B1 LaP, +0.75% uniaxial strain along [001] / PBE+D3 / volume 27 Å³ per atom [measured: unstrained LaP (Fm-3m): volume = 27.34 Å³/atom (diffraction)]
C15 HfZn2 (Fd-3m), +1.6% biaxial strain in the (001) plane, other dimensions held / PET-OMat-S (machine-learned potential) / strain energy per atom 6.483 meV/atom / average of the two in-plane principal stresses (tension taken as positive) 3.772 GPa
Ca$_4$SO$_3$ (Pm$\bar{3}$m) / revPBE+D3(BJ) / E$_{form}$ -2.7 eV/atom
α-Li$_2$O / GGA-PBEsol / theoretical E$_g$^dir 5.329 eV
BeZnS$_2$ (P$\bar{4}$m2), -0.5% uniaxial strain along [100] / GGA-PBE / orientationally averaged effective hole mass (harmonic average) 0.450 m0 / strain energy per atom 0.187 meV/atom / uniaxial stress (tension positive) -0.600 GPa
B2 TiOs / PET-OMAD-S (machine-learned potential) / volume 14 Å³ per atom [measured: volume = 14.47 Å³/atom (diffraction)]
AgCuRu (P3m1), on the lattice of AgCuAl / optB88-vdW / theoretical band gap E$_g$ 0.0 eV
TiMo (Pm-3m) / EAM (force field) / volume 16 Å³ per atom